DFT results

compound	symmetry	functional	result	experimental value
La₆PdAg₂	Amm2	DFT-r2SCAN	site moments (Ag) 0.04 μB	-
CaMn₂O₄	I4₁/a	r²SCAN+U	site moments (Mn) 3.32 μB	CaMn2O4 (orthorhombic, Pbcm): ordered moment 3.6 μB (for Mn, 4.2 K)
BaCoPuO5	C2/c	r²SCAN+U	site moments (Co) 2.43 μB; site moments (Pu) 2.25 μB	-
KPb₂PuBr₈	P2/m	r²SCAN+U	site moments (Pu) 4.81 μB	-
Rb₃CuCl₅	Ibam	r²SCAN+rVV10	site moments (Cu) 0.60 μB	-
Na₄YPu₃S₈	R3̄m	DFT-r2SCAN	site moments (Pu) 4.74 μB	-
CaCr₂O₄ spinel	-	r²SCAN+U	site moments (Cr) 2.50 μB	CaCr2O4 (Pnma): ordered moment 2.88 μB (for Cr, 1.5 K, neutron powder diffraction)
Sr3P	R-3m	r²SCAN+rVV10	site moments (P) 0.06 μB	-
CeHSe	P6₃/mmc	DFT-r2SCAN	site moments (Ce) 0.93 μB	-
CsNpAu2Sb2	P-3m1	r²SCAN+rVV10	site moments (Np) 3.85 μB	-
ScCo₄Ag	F4̄3m	DFT-r2SCAN	site moments (Sc) -0.42 μB; site moments (Co) 1.84 μB; site moments (Ag) -0.05 μB	-
V₂Co₉Pd	P4/mmm	DFT-r2SCAN	site moments (V) -1.32 μB; site moments (Pd) 0.33 μB	-